{"formula": "Pb2SnHfO6", "sg": "No. 160", "xc": "GGA-PBE", "theoretical band-gap energy [eV]": 2.99}
{"formula": "ZnHgSeTe", "sg": "No. 156", "case": "keeping the CdHgSeTe lattice", "xc": "LDA", "theoretical band-gap energy [eV]": 0.00}
{"formula": "rutile MoO2", "sg": "P42/mnm", "case": "at 5 GPa, started as rutile", "xc": "r²SCAN", "theoretical band-gap energy [eV]": 0.00}
{"formula": "K2Sn2AsSb", "sg": "No. 156", "case": "under uniaxial strain of +1% in the [1-100] direction", "xc": "HSE", "remark": "doubtful: the step to a band edge, which was taken from another method's bands, may not hold here", "theoretical band-gap energy [eV]": 0.37}
{"formula": "InAl2P3", "sg": "No. 156", "case": "keeping the InAl2As3 lattice", "xc": "GW (G0W0 from LDA)", "theoretical band-gap energy [eV]": 1.94}
{"formula": "GeSiN2O", "sg": "No. 8", "case": "(001) in-plane biaxial strain of -1.2%", "xc": "GW (G0W0 from PBEsol)", "theoretical band-gap energy [eV]": 5.95}
{"formula": "CsSnI2Br perovskite", "sg": "P4/mmm", "case": "-1% uniaxial strain along [100]", "xc": "GGA-PBEsol", "remark": "doubtful: the gap is so narrow that the bands may be crossed or inverted", "theoretical band-gap energy [eV]": 0.02, "measured": "unstrained CsSnI2Br (phase not stated): optical gap 1.37 eV (Tauc plot)"}
{"formula": "FeB-type TiB", "case": "(001) in-plane biaxial strain of -2%", "xc": "GGA-PBEsol", "theoretical band-gap energy [eV]": 0.00, "measured": "unstrained TiB (Pnma): band gap 0 eV (a metal, no gap)"}
{"formula": "ordered Mg0.5Zn0.5O", "sg": "No. 99", "xc": "vdW-DF-cx", "theoretical band-gap energy [eV]": 2.05, "measured": "Mg0.5Zn0.5O (alloy): band gap 4.5 eV (film, metastable solid solution)"}
{"formula": "ordered In0.5Al1.5O3", "sg": "No. 6", "xc": "LDA", "theoretical band-gap energy [eV]": 1.94}
{"formula": "Li2O", "sg": "No. 225", "xc": "HSE06@PBE", "theoretical band-gap energy [eV]": 6.67, "measured": "band gap 8.0 eV"}
{"formula": "Ni2Ag3Cu2Ga", "sg": "No. 47", "xc": "TPSS", "theoretical band-gap energy [eV]": 0.00}